DFT results

CoPd3 (P4/nmm), on the lattice of CoNi3 by MS0 -> near-Fermi-level density of states (DOS, window half-width ≈ 0.2 eV) 0.958 states/eV per atom, spin polarisation in the vicinity of the Fermi level -13.45 %, maximum site-projected spin moment 1.760 Bohr magnetons [observed: unstrained CoPd3 (alloy, Fm-3m): ordered moment 2 μB (for Co, neutron diffuse scattering)]
AlFe₄Hf₃ (#166) by DFT (PBEsol) -> near-Fermi-level density of states (DOS, window half-width ≈ 0.2 eV) 0.892 states/eV per atom, G_H 96.69 GPa, VRH Young's modulus 247.7 GPa, C11 312.1 GPa, C12 119.5 GPa, C13 132.9 GPa
Ga2Al2NSb3 (P3m1), on the lattice of Ga2Al2NAs3 by r2SCAN meta-GGA -> near-Fermi-level density of states (DOS, window half-width ≈ 0.2 eV) 0.116 states/eV per atom
Ga4N2PAs (Cm) by HSE06 hybrid DFT -> near-Fermi-level density of states (DOS, window half-width ≈ 0.2 eV) 0.058 states/eV per atom
Ga₂PdAu₂La (#164) by r2SCAN meta-GGA -> near-Fermi-level density of states (DOS, window half-width ≈ 0.2 eV) 0.365 states/eV per atom
FeMnNbHf (#216) by DFT (PBEsol) -> near-Fermi-level density of states (DOS, window half-width ≈ 0.2 eV) 0.431 states/eV per atom, mean magnitude of the group velocity on the Fermi surface 2.761 10⁵ m/s, G_H 86.36 GPa, VRH Young's modulus 228.2 GPa, C11 400.3 GPa, C12 119.3 GPa
Nb3Au (Pm-3n), +1.5% biaxial strain in the (111) plane by DFT (PBEsol) -> near-Fermi-level density of states (DOS, window half-width ≈ 0.2 eV) 1.419 states/eV per atom, energy relative to the unstrained structure 4.210 meV atom⁻¹, half-trace of the in-plane stress tensor (compression negative) 3.050 GPa
GaAl₃Ir₂Zr₂ (#8), biaxially strained by +3% in the (010) plane, cell otherwise fixed by DFT-LDA -> near-Fermi-level density of states (DOS, window half-width ≈ 0.2 eV) 0.477 states/eV per atom
Cr₈Nb (#139) by r2SCAN meta-GGA -> near-Fermi-level density of states (DOS, window half-width ≈ 0.2 eV) 0.587 states/eV per atom
CaCu4In (F-43m), at 4 GPa by DFT (PBEsol) -> near-Fermi-level density of states (DOS, window half-width ≈ 0.2 eV) 0.454 states/eV per atom
MgNi₇ (#225) by TM -> near-Fermi-level density of states (DOS, window half-width ≈ 0.2 eV) 1.104 states/eV per atom, spin polarisation in the vicinity of the Fermi level -64.35 %, maximum site-projected spin moment 0.519 Bohr magnetons
PtFe₂ (#227), ++−− spin pattern by DFT-LDA -> near-Fermi-level density of states (DOS, window half-width ≈ 0.2 eV) 1.525 states/eV per atom, maximum site-projected spin moment 1.809 Bohr magnetons, energy difference E − E(ferromagnetic start) 149.7 meV per Fe atom
B₄N₂PSb (#160) by vdW-DF-C09 -> near-Fermi-level density of states (DOS, window half-width ≈ 0.2 eV) 0.152 states/eV per atom
YSe (#225), keeping the YPo lattice by r²SCAN+SOC -> near-Fermi-level density of states (DOS, window half-width ≈ 0.2 eV) 0.770 states/eV per atom, mean magnitude of the group velocity on the Fermi surface 6.011 10⁵ m/s
AlMn₃Ta₂ (#123) by r2SCAN meta-GGA -> near-Fermi-level density of states (DOS, window half-width ≈ 0.2 eV) 0.442 states/eV per atom, spin polarisation in the vicinity of the Fermi level -5.17 %, maximum site-projected spin moment 3.281 Bohr magnetons
Y₂LaB₆ (#166), (0001) biaxial strain, ε = +2% by DFT-LDA -> near-Fermi-level density of states (DOS, window half-width ≈ 0.2 eV) 0.418 states/eV per atom
TaV₂TiC₄ (#10) by r2SCAN meta-GGA -> near-Fermi-level density of states (DOS, window half-width ≈ 0.2 eV) 0.440 states/eV per atom
V₄Ti₃Nb₂ (#164), biaxially strained by +2% in the (0001) plane, cell otherwise fixed by MS-B86bl -> near-Fermi-level density of states (DOS, window half-width ≈ 0.2 eV) 1.214 states/eV per atom
B2 TiRu (Pm-3m) by WC -> near-Fermi-level density of states (DOS, window half-width ≈ 0.2 eV) 0.266 states/eV per atom, mean magnitude of the group velocity on the Fermi surface 6.784 10⁵ m/s
NbAlN (P4/nmm) by BEEF-vdW -> near-Fermi-level density of states (DOS, window half-width ≈ 0.2 eV) 0.395 states/eV per atom
UAsSe (#139) by DFT-LDA -> near-Fermi-level density of states (DOS, window half-width ≈ 0.2 eV) 1.938 states/eV per atom, spin polarisation in the vicinity of the Fermi level 72.80 %, maximum site-projected spin moment 1.811 Bohr magnetons [observed: UAsSe (ZrSiS type, P4/nmm): ordered moment 1.5 μB (for U)]
SnMgSTe (#38) by WC -> near-Fermi-level density of states (DOS, window half-width ≈ 0.2 eV) 0.037 states/eV per atom
V₃SeS (#63) by rev-vdW-DF2 (remark: doubtful) -> near-Fermi-level density of states (DOS, window half-width ≈ 0.2 eV) 0.668 states/eV per atom
Sr2Pd3ZnGe4 (P-4m2), -1% uniaxial strain along [001] by DFT (PBEsol) -> near-Fermi-level density of states (DOS, window half-width ≈ 0.2 eV) 0.436 states/eV per atom, energy relative to the unstrained structure 0.282 meV atom⁻¹, σ_uniaxial (tensile > 0) -0.700 GPa